Calculations on SrMgPF (P4/nmm) with LDA yield a volume of 18.7 Å³/atom. With PET-OMat-S (machine-learned potential), we obtain for AuAgSn4 (Imma) (remark: doubtful: it relaxed to a cell whose proportions differ from the given one's by over 8%) a volume of 26.1 Å³/atom. With rev-vdW-DF2, we obtain for Sb4O3 (R-3m) a volume of 19.7 Å³/atom. Calculations on Mg2SnZnO4 (P2/m) (at p = 8 GPa) with TM yield a volume of 10.7 Å³/atom. With MACE-MPA-0 (machine-learned potential), we obtain for Na2ScRuO6 (Fm-3m) a volume of 12.5 Å³/atom. With HSE06, we obtain for Mg3TeSe2 (Immm) (-2% (010) biaxial strain) a volume of 21.6 Å³/atom. Calculations on Ta7CrAu4 (I4mm) with HISS yield a volume of 17.1 Å³/atom. With GGA-PBEsol, we obtain for PdCo3Ni4Ge4 (P3m1) a volume of 11.9 Å³/atom. With r²SCAN, we obtain for Pb6CdSTe6 (R3m) (+0.5% biaxial strain in the (0001) plane) a volume of 32.7 Å³/atom. Calculations on Hf2CoSi2 (C2/m) (+1.5% (001) biaxial strain) with GGA-PBEsol yield a volume of 15.5 Å³/atom. With MACE-MPA-0 (machine-learned potential), we obtain for Mn2NiGa3 (P4/mmm) a volume of 13.4 Å³/atom. With GGA-PBEsol, we obtain for Re3Pd5 (Cmmm) a volume of 14.4 Å³/atom. With PET-OMat-S (machine-learned potential), we obtain for Gd2Mn2O7 (C2/m) (under uniaxial strain of -2.4% in the [100] direction) a volume of 15.3 Å³/atom. With PET-MAD-S 1.6 (machine-learned potential), we obtain for NaAuC2 (P4/mmm) (+1% (001) biaxial strain) a volume of 18.3 Å³/atom. With GGA-PBEsol, we obtain for Ni3AgCu4 (P2/m) a volume of 11.6 Å³/atom. Calculations on D022 TaPd3 with EAM (force field) yield a volume of 15.7 Å³/atom. In experiments on it, the volume is 15.01 Å³/atom (diffraction). With MACE-MPA-0 (machine-learned potential), we obtain for HfV3SiC2 (Cmcm) a volume of 12.0 Å³/atom. With MACE-MPA-0+D3(BJ) (machine-learned potential), we obtain for ordered GaSe0.25S0.75 (C2/m) (C2/m site ordering, fraction of unlike pairs = 50%) a volume of 22.8 Å³/atom. With GGA-PBEsol, we obtain for antiperovskite Y3TlC (Pm-3m) a volume of 22.9 Å³/atom. Calculations on C5H11NO2 (P2_1/c) (at p = 2 GPa) with MACE-MPA-0+D3(BJ) (machine-learned potential) yield a volume of 8.3 Å³/atom. Experimentally, C5H11NO2 (P21/c) at ambient pressure has a volume of 8.79 Å³/atom (100 K, diffraction). With GGA-PBEsol, we obtain for YbH4P2 (I4_1/amd) a volume of 15.4 Å³/atom. Calculations on ordered YAs0.125P0.375Sb0.5 (I4/mmm) with HSE06 yield a volume of 26.5 Å³/atom. Calculations on Mg2TiAl (P4/mmm) with MACE-MPA-0 (machine-learned potential) yield a volume of 18.5 Å³/atom. With GGA-PBEsol, we obtain for LaCoGa6 (P4/mmm) a volume of 17.6 Å³/atom. With SevenNet-0 (machine-learned potential), we obtain for CaInSn (P6_3/mmc) a volume of 27.6 Å³/atom. With GGA-PBEsol, we obtain for Mn5Ir (Cmmm) a volume of 11.5 Å³/atom. With r²SCAN, we obtain for Y5LiIn4 (P4/mmm) (at 4 GPa) a volume of 24.6 Å³/atom. Calculations on Zn3STe2 (P1) with HSE06 yield a volume of 23.2 Å³/atom. Calculations on Cr4PdAlS8 (F-43m) (parallel magnetic moments) with r²SCAN yield a volume of 17.9 Å³/atom. With r2SCAN+D3(BJ), we obtain for C4H5ClN2O4 (P2_1/c) (at p = 6 GPa) a volume of 8.3 Å³/atom. As measured, C4H5ClN2O4 (P21/c) at ambient pressure has a volume of 10.63 Å³/atom (294 K, diffraction). With HSEsol+SOC, we obtain for Ta2W3Mo2 (R-3m) a volume of 15.9 Å³/atom. Calculations on Au3InSb2 (Cmcm) with GGA-PBEsol yield a volume of 22.7 Å³/atom.